First-principles data

Ti2NbPt3 [Amm2] by PET-OMat-S (machine-learned potential) => volume per atom 16.4 Å³/atom
Ag2CdSiS3Te [Pm] by r2SCAN meta-GGA => hole conductivity effective mass (directional harmonic mean) 0.781 m₀, total energy with respect to the Cm-ordered phase 3.425 meV atom⁻¹
lithium disulfide [P6_3/mmc], +4.5% biaxial strain parallel to (0001), zero out-of-plane strain by vdW-DF3-opt1 => hole conductivity effective mass (directional harmonic mean) 0.896 m₀
TiZrTaSe6 [P3m1], (0001)-plane biaxial strain: -1.5% by DFT-LDA => density of states within about 0.2 eV of the Fermi energy 0.408 states/eV per atom
Sn3VN [C2/m] by PET-OMAD-S (machine-learned potential) => bulk modulus B 66 GPa
LiSmS2 [Fd-3m] by GGA-PBEsol => volume per atom 20.7 Å³/atom
ordered Na0.75Li0.25O [Amm2] by HSE12s => calculated minimum direct band gap 4.613 eV
VCo3 [Pm-3m], (111)-plane biaxial strain: +2% by DFT-LDA => volume per atom 10.4 Å³/atom [measured: unstrained VCo3 (P6/mmm): volume 11.21 Å³/atom (diffraction)]
PAt3 [R-3] by DFT-LDA => calculated band gap Eg 1.27 eV
Ni2AgAl4 [R-3m] by r2SCAN+rVV10 => volume per atom 15.8 Å³/atom
Ir2Ni2Ge3Si [Pm], (010)-plane biaxial strain: +3% by r2SCAN meta-GGA => volume per atom 14.6 Å³/atom
ScPt5As [P4/mmm] by PET-OMat-S (machine-learned potential) => minimum optical phonon frequency ω_min at the Γ point (imaginary modes negative) 77.02 cm-1